Calculated properties

Formula & Symmetry & Method & Result & experiment \\
\hline
BBiO$_{3}$Ra$_{3}$ & No. 160 & r2SCAN+rVV10 & D$_{calc}$ 7.38 g/cm3; energy above the lowest-energy combination of other phases 37 meV per atom; E$_{coh}$ per atom 5.17 eV per atom & - \\
As$_{4}$La$_{3}$Rh$_{4}$ & No. 47 & r²SCAN & formation energy -1.2 eV per atom & - \\
Cs$_{2}$Cu$_{9}$Se$_{6}$ & No. 10 & r²SCAN & calculated band gap E$_{g}$ 0.0 eV & - \\
HfF4 & C2/m & r2SCAN+rVV10 & net spin moment 0.0 μ_B/atom & - \\
Bi$_{3}$Er$_{3}$Ni$_{2}$ & No. 44 & r²SCAN & formation energy -0.8 eV per atom & - \\
CaLa3 & Pm-3m & PBE & calculated band gap E$_{g}$ 0.0 eV & - \\
Bi$_{2}$HgTe$_{4}$ & No. 166 & vdW-DF3-opt2 & D$_{calc}$ 8.21 g/cm3; density of states at the Fermi level 0.049 per eV per atom & - \\
lithium gallium selenide & No. 122 & HSE06+D3 & calculated min. direct gap 3.37 eV; D$_{calc}$ 4.41 g/cm3; energy above the lowest-energy combination of other phases -68 meV per atom & band gap = 3.3 eV (powder, diffuse reflectance); LiGaSe2 (Pna21): density = 4.24 g/cm³ (single crystal, calculated from X-ray cell) \\